MgWO4 [C2/m] | r²SCANh | volume per atom 12.6 Å3/atom [observed: MgWO4 (P2/c): volume = 10.98 Å³/atom (diffraction)]
trigonal IrCuAl₃ [P3m1] | r2SCAN | volume per atom 15.2 Å3/atom
tetragonal ThBiSb [I4/mmm] | r²SCAN+rVV10 | volume per atom 30.4 Å3/atom
monoclinic SiP [C2/m] | r2SCAN | volume per atom 20.6 Å3/atom [observed: SiP (Cmc21): volume = 20.64 Å³/atom (293 K, diffraction)]
tetragonal BiScO₄ [P4̄2₁m] | r²SCAN+rVV10 | volume per atom 12.8 Å3/atom
triclinic NaZn₂(HPO₄)(PO₄) [P1̄] | r²SCAN+rVV10 | volume per atom 12.5 Å3/atom [observed: volume = 12.90 Å³/atom (297 K, diffraction)]
orthorhombic SrSnO₃ [Cmcm] | HSE06 | volume per atom 13.2 Å3/atom [observed: SrSnO3 (Pnma): volume = 13.07 Å³/atom (diffraction)]
monoclinic AlBS₃ [Cc] | r²SCAN+rVV10 | volume per atom 17.7 Å3/atom
rhombohedral Pb₂Bi₂SnTe₂Se₂S₂ [R3̄m] | HSE06+D3 | volume per atom 27.8 Å3/atom
rhombohedral Si₂B₃O₆N [R32] | r2SCAN | volume per atom 11.2 Å3/atom
trigonal Hf₃O [P3̄1m] | PBEsol | volume per atom 16.8 Å3/atom
hexagonal CaCuZnAl₃ [P6̄m2] | r2SCAN | volume per atom 17.6 Å3/atom
monoclinic CaCuO₂ [C2/m] | r²SCAN+U | volume per atom 12.1 Å3/atom
ErCu3FeTi3O12 [R-3] | r²SCAN+U | volume per atom 10.1 Å3/atom
monoclinic NaBiP₂Se₆ [P2₁] | r2SCAN | volume per atom 26.2 Å3/atom
orthorhombic TiNi₄H [Cmmm] | r2SCAN | volume per atom 9.7 Å3/atom